Calculated properties

formula  symmetry  system  theory  remark  result  lab value
orthorhombic molybdenum nickel boride  -  lattice constants ordered as a < b < c  r2SCAN  -  a 3.177 Å; cell parameter along the b axis 4.540 Å; c-axis length 7.078 Å  a = 3.18, b = 4.55, c = 7.07 Å (diffraction, on the paper's own axes)
AlN (wurtzite), Sc content 16.7% of all cation sites, adjacent basal planes filled in turn by Sc  -  no external stress, supercell composition Al₄₀Sc₈N₄₈  LDA  -  lattice constant a 3.149 Å; unit-cell parameter c 5.015 Å  -
ScNi2Si2  I4/mmm  -  r2SCAN  -  a 3.792 Å; c-axis length 9.533 Å  a = 3.806, c = 9.579 Å (tetragonal)
polar Pca2₁ phase of ZrO₂ with 3.12 cat.% Ca and compensating vacancies on 1.56% of O sites  -  (001)-oriented film at -2% biaxial strain, single Zr₃₁CaO₆₃ special quasirandom structure  PBEsol  not checked against measurements  lattice constant a 5.154 Å; cell parameter b 4.953 Å; unit-cell parameter c 5.162 Å  -
polar Pca2₁ phase of Hf₀.₅Zr₀.₅O₂ with 3.12 cat.% Mg and compensating vacancies on 1.56% of O sites  -  (111)-oriented film at -3% biaxial strain, single Zr₁₆Hf₁₅MgO₆₃ special quasirandom structure  PBEsol  not checked against measurements  lattice constant a 5.166 Å; cell parameter b 4.994 Å; unit-cell parameter c 5.023 Å  -
rock salt-type GaN:Lu (25% of cations)  -  σ = 0, single SQS configuration, Ga₃₆Lu₁₂N₄₈  r2SCAN+rVV10  not checked against measurements  lattice constant a 4.373 Å  -
polar Pca2₁ phase of Hf₀.₅Zr₀.₅O₂ with 3.12 cat.% Be and compensating vacancies on 1.56% of O sites  -  (001)-oriented film at +2% biaxial strain, single Zr₁₆Hf₁₅BeO₆₃ special quasirandom structure  r2SCAN+rVV10  not checked against measurements  lattice constant a 5.349 Å; cell parameter b 5.139 Å; unit-cell parameter c 5.024 Å  -
wurtzite AlN doped with 33.3% Y on the cation sites  -  (0001)-oriented film at 0% biaxial strain, single Al₃₂Y₁₆N₄₈ special quasirandom structure  r2SCAN+rVV10  not checked against measurements  lattice constant a 3.346 Å; unit-cell parameter c 5.169 Å  -
LaOsGe3  I4mm  -  r2SCAN  -  a 4.452 Å; c-axis length 10.181 Å  -
ZrO₂ (polar orthorhombic, No. 29) doped with V on 12.5% of cation sites and N on 6.25% of anion sites  -  σ = 0, single SQS configuration, Zr₂₈V₄O₆₀N₄  PBEsol  not checked against measurements; a more distorted form of the stress-free polar phase is lower  lattice constant a 5.298 Å; cell parameter b 5.024 Å; unit-cell parameter c 5.060 Å  -
wurtzite AlN with Mg on 16.7% of the cation sites and Zr on 16.7% of the cation sites  -  stress-free, one quasi-random Al32Mg8Zr8N48 cell  LDA  not checked against measurements  lattice constant a 3.226 Å; unit-cell parameter c 4.986 Å  -
AlN in the flat-layer P6_3/mmc-type hexagonal structure (planarity imposed), 8.33% of cation sites occupied by Sc  -  epitaxially strained to the (0001) plane of the wurtzite phase at -2% biaxial strain, single Al₄₄Sc₄N₄₈ SQS  PBEsol  not checked against measurements  lattice constant a 3.087 Å; unit-cell parameter c 4.520 Å  -
polar Pca2₁ phase of ZrO₂ with 6.25 cat.% Ga and compensating vacancies on 1.56% of O sites  -  (001)-oriented film at 0% biaxial strain, single Zr₃₀Ga₂O₆₃ special quasirandom structure  LDA  not checked against measurements  lattice constant a 5.197 Å; cell parameter b 5.007 Å; unit-cell parameter c 5.028 Å  -
TiO₂ (rutile)  -  (111) film, in-plane lattice parameters shifted 50% of the way to those of RhO₂, space group C2/m, axes a ≤ b as in the ideal rutile cell  r2SCAN+rVV10  not checked against measurements; its symmetry isn't settled  a 4.558 Å; unit-cell edge length b 4.558 Å; c-axis length 2.965 Å; cell volume divided by the number of formula units 30.79 Å3; maximum deviation from 90° of the angles between lattice vectors 0.7 °  -
Cu2 La2 Mg1  P4/mbm  -  r2SCAN  -  a 7.977 Å; c-axis length 3.878 Å  a = 7.919 Å (Mo2FeB2 type)
AlN (wurtzite), Sc content 41.7% of all cation sites, adjacent basal planes filled in turn by Sc  -  no external stress, supercell composition Al₂₈Sc₂₀N₄₈  PBEsol  -  lattice constant a 3.273 Å; unit-cell parameter c 5.141 Å  -
Ba1 Sn5  P6/mmm  -  r2SCAN  -  a 5.400 Å; c-axis length 7.232 Å  a = 5.368, c = 7.097 Å (hexagonal, AlB2-derived variant, 300 K, powder x-ray diffraction with Si internal standard)
layered hexagonal AlN (layers constrained to be planar) with 25% of the cations replaced by B atoms that fill adjacent basal planes one after another  -  no external stress, supercell composition Al₃₆B₁₂N₄₈  r2SCAN+rVV10  not checked against measurements  lattice constant a 3.268 Å; unit-cell parameter c 4.073 Å  -
rock salt AlN with Mg on 4.17% of the cation sites and O on 4.17% of the anion sites  -  stress-free, one quasi-random Al46Mg2N46O2 cell  r2SCAN+rVV10  not checked against measurements  lattice constant a 4.043 Å  -
Zr5Ni4Al  P4/m  -  r2SCAN  -  a 7.165 Å; c-axis length 3.312 Å  -
polar Pca2₁ phase of ZrO₂ with 6.25 cat.% Sc and compensating vacancies on 1.56% of O sites  -  (111)-oriented film at 0% biaxial strain, single Zr₃₀Sc₂O₆₃ special quasirandom structure  PBEsol  not checked against measurements  lattice constant a 5.243 Å; cell parameter b 5.045 Å; unit-cell parameter c 5.089 Å  -
GaN in the flat-layer P6_3/mmc-type hexagonal structure (planarity imposed), 33.3% of cation sites occupied by Y  -  epitaxially strained to the (0001) plane of the wurtzite phase at +2% biaxial strain, single Ga₃₂Y₁₆N₄₈ SQS  PBEsol  not checked against measurements  lattice constant a 3.465 Å; unit-cell parameter c 4.930 Å  -
AlN (wurtzite), Be content 25% and Ti content 25% of cation sites  -  σ = 0, single SQS configuration, Al₂₄Be₁₂Ti₁₂N₄₈  HSE06  not checked against measurements  lattice constant a 3.119 Å; unit-cell parameter c 4.783 Å  -
polar orthorhombic (space group No. 29) ZrO₂ with Sc on 6.25% of cation sites, compensating V_O on 1.56% and uncompensated V_O on 1.56% of O sites  -  σ = 0, single SQS configuration, Zr₃₀Sc₂O₆₂  HSE06  not checked against measurements  lattice constant a 5.253 Å; cell parameter b 5.054 Å; unit-cell parameter c 5.087 Å  -